The (100) surface plane of ordered Sn0.5Si0.5 (Pmma) (d_slab = 6.4 Å, hydrogen termination) was studied in PBE (remark: doubtful: the gap is so narrow that the bands may be crossed or inverted), where its calculated bandgap equals 0.04 eV.
As measured, GeSe (Pnma) has a band gap of 1.26 eV (nanostructure, 4 layers, diffuse reflectance). Within rev-vdW-DF2, a sheet of alpha-GeSe (Pnma) (2 layers) is found to have a calculated bandgap of 1.00 eV.
Within AM05, the (11-20) surface plane of ordered Hf0.5Zr0.5 (P-6m2) (9.5 Å thick) is found to have a calculated bandgap of 0.00 eV.
ordered Hf0.5Zr0.5SiO4 (I-4) was studied in HSE06+D3(BJ), where its calculated bandgap equals 6.16 eV.
In experiments on Mg0.5Zn0.5O (alloy, P63mc), the band gap is 4.5 eV (film). The (11-20) surface plane of ordered Mg0.5Zn0.5O (R3m) (6.5 Å thick) was studied in PBE, where its calculated bandgap equals 2.01 eV.
Within MS2, ordered LiAl0.5In0.5W2O8 (C2) is found to have a calculated bandgap of 3.01 eV.
Within HSE06, a sheet of ZrSnS4 (P2/m) (2 layers) is found to have a calculated bandgap of 1.03 eV.
In the lab, bulk ZnS (2H, P63mc) shows a band gap of 3.91 eV (2 K, gap at Gamma). The (11-20) surface plane of 2H-zinc sulphide (5.8 Å thick) was studied in PBE, where its calculated bandgap equals 2.72 eV.
A (110) thin film of tantalum (thickness ≈ 14 Å, W substituted for the outermost Ta) was studied in LDA, where its calculated bandgap equals 0.00 eV.
Experimentally, bulk MoB2 (hexagonal, P6/mmm) has a band gap of 0 eV (metallic, no gap). Within PBEsol, the (10-11) surface plane of AlB2-type molybdenum diboride (10.2 Å thick) is found to have a calculated bandgap of 0.00 eV.
Within optB88-vdW, a free-standing 2D crystal of SnPtSe4 (P2/m) (2-layer slab) is found to have a calculated bandgap of 0.80 eV.
Within TPSS, BaTiS2O (P4/mmm) is found to have a calculated bandgap of 0.32 eV.
A (110) thin film of scandium monoselenide (thickness ≈ 12 Å, S substituted for the outermost Se) was studied in PBE, where its calculated bandgap equals 0.00 eV.
In the lab, bulk CdS (phase not stated) shows a band gap of 2.4 eV (bulk macrocrystals). Within PBE+SOC, the (001) surface of rock-salt CdS (Fm-3m) (10.8 Å film) is found to have a calculated bandgap of 0.42 eV.
Within PBEsol, a sheet of ZrTiSeS5 is found to have a calculated bandgap of 0.51 eV.
A (110) thin film of aluminum phosphide (thickness ≈ 12 Å) was studied in PBE, where its calculated bandgap equals 1.23 eV.